Computed values

As measured, ZnSnO3 (R-3) has a band gap of 3.7 eV (powder, optical absorption). At the PBEsol+D3(BJ) level, ZnSnO₃ (zinc metastannate) (C2/m) shows a calculated widest gap near the Fermi level of 0.615 eV and a calculated gap between filled and empty levels of 0.615 eV.
According to revPBE+D3(BJ), a neutral Te vacancy (site 4 of 9) in BiSb5Te9 (P1) (30-atom cell) has a calculated widest gap near the Fermi level of 0.302 eV and a calculated gap between filled and empty levels of 0.302 eV.
At the r²SCAN level, a neutral Cl-on-Pt antisite in Cl3 Cs2 F3 Pt1 (Fmm2) (36-atom cell) shows a net spin moment of the cell of 1 μB.
At the revPBE level, the (110) face of BaSi₂ (barium disilicide) (I4₁/amd) (8.3 Å film) shows a density of states within about 0.2 eV of the Fermi level of 0.506 states/eV per atom.
According to GGA-PBEsol, Al2 C2 Ti1 V3 (P3m1) has a formation energy of -0.63 eV per atom.
According to GGA-PBEsol, a (100)-oriented Al1 F5 Fe1 surface (Immm) (3.6 Å film) has a largest spin moment on one atom of 3.233 μB.
At the HSE06@PBE level, Br1 Cl1 K2 (R-3m) shows a calculated band gap of 6.04 eV.
According to PET-OMat-S (machine-learned potential), Al4 As6 Ga1 In1 (C222) has a formation energy of -0.41 eV per atom.
According to GGA-PBEsol, Sn4SeSO6 (R3m) has an energy of mixing from Sn2SO3 and Sn2SeO3 in the R-3m structure of 1.008 meV/atom.
At the r²SCAN level, a neutral Pb vacancy in a sheet of PbO (36-atom cell) (remark: doubtful) shows a work function of 4.58 eV.
At the GGA-PBEsol level, Br1 Cl1 Cs2 (P4/mmm) (under +1.2% of biaxial strain in the (001) plane) shows a lattice constant a of 4.203 Å and a lattice constant c of 8.262 Å.
At the PBEsol+D3 level, a (110) film of BPC2 (about 11 Å thick ({112} on the underlying tetragonal axes)) shows an ionization potential of 5.06 eV.
At the r²SCAN level, Ge4 Nb1 Ti1 (F222) shows a lattice constant a of 5.019 Å, a lattice constant b of 8.682 Å, a lattice constant c of 8.821 Å, a density of 7.452 g/cm³, a mean distance to the nearest neighbour of 2.628 Å and a mean distance from Nb to its 10 nearest neighbours of 2.800 Å.
At the PBE+D3(BJ) level, an ultrathin sheet of In2 Se1 Te1 (R3m) (1 layer) shows a cleavage energy of 0.31 J/m².
According to AM05, the (11-20) surface of 2H-AuAlO2 (P63/mmc) (4.4 Å film) has an ionization potential of 5.10 eV.
According to PBE+rVV10L, a neutral Sc-on-Cd antisite in MgSc4CdAl2 (R-3m) (32-atom cell, from the pure elements) (remark: doubtful: it includes the strain energy of another functional's geometry) has a formation energy of 1.08 eV.